Crystal  Space group  Functional  Result  measured
OsNa₂F₇  P6₃mc  r2SCAN  cell volume per atom 13.8 A^3/atom  -
FeIr2Zn  Fm-3m  r2SCAN  largest site-resolved magnetic moment 3.37 μ_B; magnetisation μ0M 0.92 T; Fermi-level spin polarization magnitude 51 %; FM stabilisation energy against the most favourable competing order 146 meV per magnetic atom  -
pure-silica chabazite (SiO₂)  R-3m  r2SCAN+rVV10  bulk modulus K 60 GPa  SiO2 (amorphous, silica glass): bulk modulus 37 GPa
scandium disilicide  Pmma  the learned potential PET-MAD, at its own relaxed structure and not DFT's  MLIP-relaxed volume 18.71 A^3/atom; ML-potential energy of formation for structures optimised with the same potential -0.479 eV atom⁻¹; energy relative to competing phases from a machine-learning potential at its own optimized geometries 104 meV/atom  ScSi2 (P6/mmm): volume 15.02 Å³/atom (diffraction)
Mn₇Nb₂Hf₄  R-3m  r2SCAN  elastic shear modulus 85 GPa; Young's modulus 199 GPa  -
Co₂AgO₄  Cm  r2SCAN+U  largest site-resolved magnetic moment 1.09 μ_B; magnetisation μ0M 0.00 T; FM stabilisation energy against the most favourable competing order -11.9 meV per magnetic atom  -
SrTiO  P-1  r2SCAN  E_form -1.93 eV atom⁻¹  -
Mo₂Ba₃As₄  C2/m  r2SCAN  ρ 5.53 g/cm3; ΔE vs. competing phases 72 meV/atom; cohesive energy 4.11 eV atom⁻¹; total DOS at the Fermi energy 0.17 per eV per atom  -
Ba₂Cs₂Te₃  I4/mmm  G0W0 from HSE06  smallest direct quasiparticle gap from G0W0 on top of HSE06 2.77 eV; difference between the lowest direct and fundamental band gaps (E_dir − Eg) from G₀W₀ on top of HSE06 0.00 eV  -
InMg₃N₃  P4₁  r2SCAN  cell volume per atom 13.0 A^3/atom  -
AsTeO₄Br  I4/mmm  r2SCAN+rVV10  cell volume per atom 20.1 A^3/atom  -
ZrHf₂O₆  P4₂/mnm  HSE06  cell volume per atom 12.6 A^3/atom  -
Cr₂V₂C₃  R-3m  r2SCAN  net magnetic moment μ 0.00 μ_B/atom  -
Co₄Nb₅Ge  C2/m  r2SCAN  largest site-resolved magnetic moment 1.66 μ_B; magnetisation μ0M 0.05 T; Fermi-level spin polarization magnitude 5 %  -
Hf7SiO16  P1  r2SCAN  net magnetic moment μ 0.00 μ_B/atom  -
FeO₃  Pm-3m  r2SCAN  ρ 3.66 g/cm3; ΔE vs. competing phases 564 meV/atom; cohesive energy 3.81 eV atom⁻¹; total DOS at the Fermi energy 0.46 per eV per atom  -